Computed values

Crystal & Space group & System & experimental value & Method & Remark & Result \\
\hline
MnFeCo3Ni3 & P4mm & - & - & PBEsol & - & lattice parameter a 3.483 angstrom; c-axis lattice parameter 6.959 angstrom \\
Si2CGe & R3m & neutral Si-on-C antisite (next to 3 Ge and 1 Si), 32-atom cell & - & PBE+D3(BJ) & - & mean radial shift ⟨Δr⟩ of the defect's first neighbours (negative if inward) 0.234 angstrom; maximum displacement of a host atom from its unrelaxed position 0.434 angstrom \\
Li2Ba2CS & P-6m2, no. 187 & neutral Vac_C center, 24-atom simulation cell & - & r2SCAN & - & mean radial shift ⟨Δr⟩ of the defect's first neighbours (negative if inward) 0.586 angstrom; maximum displacement of a host atom from its unrelaxed position 0.586 angstrom \\
CdHgZnSe3 & P3m1 & - & - & PBE & - & E_form -0.48 eV/atom \\
AgLi2F5 & Cmcm, no. 63 & - & - & PET-MAD-S 1.6 (machine-learned potential) & - & E_form -2.15 eV/atom \\
AlSc2Mg & Fm-3m, no. 225 & - & - & PBE & - & density of electronic states g(E) within roughly 0.2 eV on either side of the Fermi level 0.657 states/eV per atom; average v_F 3.107 10⁵ m/s \\
Ru2TiTa(110) & P4/mmm, no. 123 & 8.8 Å thick film & - & PBE & - & density of electronic states g(E) within roughly 0.2 eV on either side of the Fermi level 0.726 states/eV per atom \\
In3NPAs(11-20) & P3m1, no. 156 & 6.0 Å thick film & - & PBEsol & - & surface formation energy 0.56 J/m^2 \\
B2S2Te & - & neutral B-on-Te antisite in a sheet, 35-atom cell, from the pure elements & - & PBE & - & E_form -0.94 eV \\
SnGeSi2O8 & Cmmm, no. 65 & neutral Vac_Si center, 24-atom supercell, referenced to the pure elements & - & PBE & - & E_form 12.82 eV \\
VCrH & Cm & (010) surface, 5.8 Å film & - & LDA & doubtful & density of electronic states g(E) within roughly 0.2 eV on either side of the Fermi level 0.649 states/eV per atom \\
trigonal Se & - & Te_Se center, 1-in-27 replacement & undoped Se (hexagonal, P3121): band gap = 1.74 eV (300 K, direct) & HSE06@PBE & - & calculated maximum gap around the Fermi energy 0.835 eV; calculated HOMO-LUMO energy gap ΔE_HL 0.835 eV \\
ZnHgCdTe3(010) & Imm2, no. 44 & 6.7 Å thick film & - & PBEsol & - & ionization energy 5.05 eV \\
EuMg2Bi2 & P-3m1 & - & saturation moment per atom = 1.36 μB (trigonal CaAl2Si2-type, single crystal, 2 K, SQUID magnetometry) & r2SCAN+D4 & - & total magnetic moment per atom 1.40 μ_B/atom \\
sinoite (Si2N2O) & - & - & volume = 11.70 Å³/atom (diffraction) & PBEsol & - & cell volume per atom 12.0 A^3/atom \\
LiBr & - & (001)-oriented film, thickness ≈ 14 Å, Ag substituted for the outermost Li & - & PBEsol & - & ionization energy 4.92 eV \\